Simulation summary

[HSEsol+SOC] TaMo5 in P-3m1, (10-10) surface, 15.5 Å film (remark: doubtful): N(E) within ~0.2 eV of E_F = 0.508 states/eV per atom
[r²SCAN] La8GeTe4S3 in R-3m, neutral Te vacancy (site 2 of 2), 32-atom cell, from the pure elements: E_form = 4.43 eV
[LDA] rhombohedral TiHf6N7 in R-3m (remark: doubtful: it includes the strain energy of another functional's geometry): formation energy = -2.18 eV per atom
[r²SCAN] orthorhombic MgCaSrAsSb in Cmc2_1, (110) slab, 8.7 Å film: ionization potential = 3.16 eV
[r²SCAN+D3(BJ)] monoclinic NbHf4S10 in C2/m, free-standing 2D crystal, 1 layer: cleavage energy E_cl = 0.36 J/m²
[HSE] Cs2TeCl4I2 in I4/mmm, (101) surface, 18.8 Å film: calculated band gap E_g = 2.64 eV
[r²SCAN] orthorhombic NiCoB2 in Amm2: N(E) within ~0.4 eV of E_F = 0.446 states/eV per atom, mixing energy relative to CoB and NiB in the Cmcm structure = 7.004 meV atom⁻¹
[HSE] rhombohedral AlGa3N4 in R3m, (11-20) slab, 6.3 Å film: calculated band gap E_g = 3.00 eV [experiment: AlGa3N4 (alloy, P63mc): band gap 3.95 eV (film, 106 nm, 300 K, spectroscopic ellipsometry)]
[GGA-PBEsol] tetragonal SnNi9Cr2 in P4/mmm, neutral tin vacancy, 48-atom cell, from the pure elements: E_form = 2.47 eV
[HLE16] tetragonal Al3Ga2N4P in I-4m2, arsenic substitutional on nitrogen (next to 4 Al), 1 in 20: calculated maximum gap around the Fermi energy = 0.543 eV, calculated HOMO-LUMO gap = 0.543 eV
[HSE12s] hexagonal Al6MnSi2 in P-62m, (10-10) slab, 5.9 Å film: N(E) within ~0.2 eV of E_F = 0.291 states/eV per atom, highest spin moment of any atom = 3.380 Bohr magnetons
[r²SCAN+rVV10] trigonal AlGa2Ni3 in P-3m1, (10-10) slab, 10.5 Å film: N(E) within ~0.2 eV of E_F = 0.485 states/eV per atom
[PET-OMat-S (machine-learned potential)] tetragonal AlPt2Ti in P4/mmm: Hill shear modulus = 61.96 GPa, Young's modulus (Voigt–Reuss–Hill average) = 166.5 GPa, elastic stiffness coefficient c11 = 214.9 GPa, elastic stiffness coefficient c12 = 135.2 GPa, elastic stiffness coefficient c13 = 168.3 GPa, elastic stiffness coefficient c33 = 252.9 GPa
[HSE12s] hexagonal IrSc6As2 in P-62m, (10-10) slab, 19.0 Å film: N(E) within ~0.2 eV of E_F = 0.759 states/eV per atom
[GGA-PBEsol] SbVO4 in Pbcn: atomic volume = 12.9 Å³/atom
[N12] InGa4Bi in F-43m (remark: doubtful: it includes the strain energy of another functional's geometry): formation energy = -0.03 eV per atom
[MS0] sillimanite (Al2SiO5), vanadium substitutional on silicon, 1 in 4: calculated maximum gap around the Fermi energy = 2.075 eV, calculated HOMO-LUMO gap = 1.291 eV [experiment: undoped Al2SiO5 (Pnma): band gap 9.1 eV (single crystal, XPS valence edge plus core-level electron energy loss onset)]
[r²SCAN-L] SrRh2P2 in I4/mmm, neutral Sr vacancy, 25-atom cell, from the pure elements (remark: doubtful: it includes the strain energy of another functional's geometry): E_form = 2.35 eV
[GGA-PBEsol] Zn3Ru, (100)-oriented slab, about 7 Å thick, with Ag for the outermost Zn: average nearest-neighbour interatomic distance = 2.582 Å, geometric thickness (center to center of the outermost atoms) = 6.098 Å, distance from a substituent to the closest unsubstituted atom of the slab = 2.625 Å
[r²SCAN+rVV10] rhombohedral PtSSe in R-3m, free-standing 2D crystal, 2 layers: E_vac − E_CBM = 5.05 eV
[SevenNet-0 (machine-learned potential)] orthorhombic LiSb3O4Cl2 in Amm2: lowest optical phonon frequency at Γ (imaginary shown as negative) = 53.14 1/cm
[r²SCAN+rVV10] monoclinic MnAt2 in C2/m, neutral astatine vacancy, 36-atom cell: calculated maximum gap around the Fermi energy = 1.966 eV, calculated HOMO-LUMO gap = 0.000 eV
[PET-OMAD-S (machine-learned potential)] monoclinic Hg8Be2Se6Te3S in C2: highest Gamma-point phonon wavenumber of the calculated cell = 441.6 1/cm, mixing energy relative to BeHg4Se3Te2 and BeHg4Se3S2 in the Imm2 structure = 8.277 meV atom⁻¹
[r²SCAN] Zr2Nb2WC5 in Cm, neutral C vacancy (site 2 of 5), 30-atom cell: average displacement of first-nearest-neighbor atoms away from the defect site = 0.121 Å, maximum change in position of a host atom = 0.172 Å
[LDA] tetragonal Ag2PdY3 in P4/mmm, gold substitutional on palladium, 1 in 4 (remark: doubtful: it includes the strain energy of another functional's geometry): substitutional energy = -0.07 eV
[GAM] monoclinic Ga2InAsSb2 in Cm, (010) slab, 4.3 Å film: E_vac − E_CBM = 3.65 eV
[TASK] tetragonal Fe4Mo in I4/mmm, (101) slab, 8.4 Å film (remark: doubtful): N(E) within ~0.2 eV of E_F = 0.682 states/eV per atom, spin polarisation in the vicinity of the Fermi level = -16.84 %, highest spin moment of any atom = 3.238 Bohr magnetons
[r²SCAN] tetragonal GaCa5 in P4/mmm, (101) slab, 10.9 Å film (remark: doubtful: it includes the strain energy of another functional's geometry): surface energy = 0.67 J/m²
[GAM] AuAg2In4 in P-1: N(E) within ~0.4 eV of E_F = 0.382 states/eV per atom
[HSEsol+SOC] monoclinic Al3Ni2Ce2Si5 in Cm: calculated band gap E_g = 0.00 eV
[GGA-PBEsol] tetragonal Co2SmGe2 in I4/mmm: formation energy = -0.60 eV per atom
[r²SCAN] monoclinic Hg2Cd2S3Se in Pm, phosphorus substitutional on sulfur (site 1 of 3), 1 in 12: unit-cell parameter a = 5.966 Å, b lattice parameter = 4.215 Å, unit cell dimension c = 8.426 Å, average nearest-neighbor distance at the 4-coordinate dopant site = 2.481 Å, relative change in volume per atom = -0.157 %